First-principles data

Task: estimate the LAK result for PrO2 (space group Fm-3m).
Answer: density of states within about 0.2 eV of the Fermi energy 1.869 states/eV per atom and average electron speed at the Fermi level 1.735 10⁵ m/s

Task: estimate the PBEsol result for Pd6AlBi (space group P4/mmm) (-0.5% uniaxial strain along [001]).
Answer: ⟨ε⊥⟩ 0.192 %

Q: What does HSE06@PBE give for PbZn3Se2Te2 (space group Pm)?
A: The theoretical Eg is 1.44 eV.

Q: What does PBE+D3(BJ) give for 3R-MoSSe?
A: The volume is 18.3 Å³ per atom.

Q: What does LDA give for Al4Ga4Sb5As3 (space group P3m1)?
A: The volume is 26.2 Å³ per atom.

Q: What does PBE give for stannite-type Cu2MnSnS4?
A: The crystal density is 4.305 g cm⁻³, the average nearest-neighbor distance is 2.350 angstrom, the cell length a is 5.513 angstrom, the cell parameter along the c axis is 10.89 angstrom and the average Mn-site bond length (4 nearest neighbors) is 2.399 angstrom.
In experiments on it, the density is 4.343 g/cm³ (tetragonal, X-ray density) and a = 5.52, c = 10.812 Å (295 K, powder XRD).

Q: What does SevenNet-l3i5+D3(BJ) (machine-learned potential) give for Cd3Mg4S4Se3 (space group R3m)?
A: The formation energy per atom is -1.04 eV/atom.

Task: estimate the rev-vdW-DF2 result for TaReSe3Te (space group P3m1).
Answer: crystal density 9.020 g cm⁻³, average nearest-neighbor distance 2.599 angstrom, cell length a 3.480 angstrom, cell parameter along the c axis 12.84 angstrom and average Re-site bond length (6 nearest neighbors) 2.541 angstrom

Q: What does PBEsol give for Li3BiSe3 (space group R3c)?
A: The bulk modulus K is 23 GPa.

Q: What does PBEsol give for CoAgAl2 (space group P4/mmm)?
A: The lowest q = 0 optical phonon frequency ν_opt (minus sign if imaginary) is 90.86 cm^-1.

Task: estimate the HSE06 result for a two-dimensional crystal of CrOCl.
Answer: theoretical Eg 3.35 eV

Q: What does SevenNet-l3i5 (machine-learned potential) give for Sn3Ge3N8 (space group R3)?
A: The formation energy per atom is 0.19 eV/atom.

Task: estimate the PBEsol result for CeLaSb2Te2 (space group P4mm) (-0.5% uniaxial strain along [100]).
Answer: volume 29.0 Å³ per atom

Q: What does PBEsol give for In3Al4P3As4 (space group R3m) (at 1.5 GPa)?
A: The cell length a is 4.045 angstrom, the cell parameter along the c axis is 69.56 angstrom, the crystal density is 4.270 g cm⁻³, the average nearest-neighbor distance is 2.462 angstrom, the shortest Al–X distance (X in the first shell) is 2.427 angstrom and the distance from Al to its farthest first-shell neighbor is 2.465 angstrom.

Task: estimate the CHGNet 0.3.0 (machine-learned potential) result for PbHfO3 (space group Pbam).
Answer: volume 14.3 Å³ per atom
As measured, it has a volume of 13.97 Å³/atom (diffraction).

Q: What does PBEsol give for B20 NiSi (space group P213)?
A: The formation energy per atom is -0.49 eV/atom.
In experiments on NiSi (Pnma), the formation enthalpy is -89.6 kJ/mol (298 K).